compound, space group, case, theory, remark, volume [Å³/atom], experiment
ZnGeO3, C2/m, -, MACE-MPA-0 (machine-learned potential), -, 11.1, -
Sr₂HfSnO₆, C2/m, at 12 GPa, PBEsol, -, 12.5, -
Au3CuSn4, Pmma, -, PBEsol, -, 21.5, -
HfSSe, P3m1, -, optB88-vdW, -, 23.6, -
Zn4S3Te, Cm, at 8 GPa, MACE-MPA-0 (machine-learned potential), -, 20.2, -
In₂S₃, R3̄c, +1.5% biaxial strain in the (11-20) plane, PBEsol, -, 22.2, unstrained In2S3 (R-3c): volume 21.83 Å³/atom (diffraction)
Ta₂NbAl₆, C222, -, rSCAN, -, 16.7, -
ordered GeS₁.₇₅Se₀.₂₅, P3m1, -, PET-MAD-S 1.6+D3(BJ) (machine-learned potential), -, 20.0, -
Y₂O₃, P2₁/m, -0.75% biaxial strain in the (010) plane, PBEsol, -, 13.3, "unstrained Y2O3 (Ia-3): volume 15.07 Å³/atom (298 K, diffraction)"
InGaSSe, R3m, -, PBE+D3(BJ), -, 25.2, -
ordered NbAs₀.₅P₁.₅, Cm, -, PBEsol, -, 16.2, -
HfSi₃O₈, Immm, -, PBE, -, 9.3, -
BiSb3Se6, R3m, -1.5% biaxial strain in the (0001) plane, PBE+D3(BJ), -, 26.3, -
La₂FeCoO₆, C2/c, -, PBEsol, -, 11.1, -
Ti₂MoN₃, P3̄m1, at 20 GPa, SCAN, -, 9.1, -
CSi₃, P4̄m2, at 3 GPa, PET-OMAD-S (machine-learned potential), -, 14.3, -
Cs₂SrV₄O₁₂, P4/mmm, at 1.5 GPa, PBEsol, -, 17.9, Cs2SrV4O12 (P4/mmm) at ambient pressure: volume 18.40 Å³/atom (diffraction)
GaAlSb2, P3m1, -, LDA, -, 28.1, -
Ti3AlN, Pm-3m, at 6 GPa, LDA, -, 12.9, -
RuCo, R3̄m, -, RPBE, not the ground state, 12.7, -
NbOS, Pmn21, -, MACE-MPA-0 (machine-learned potential), -, 15.7, -
NaLiSe, P4/nmm, -, PBEsol, -, 21.7, -
InGaPSb, P3m1, -, RPBE, -, 29.3, -
Ti₂NP, R3̄m, -, PBE, -, 12.4, -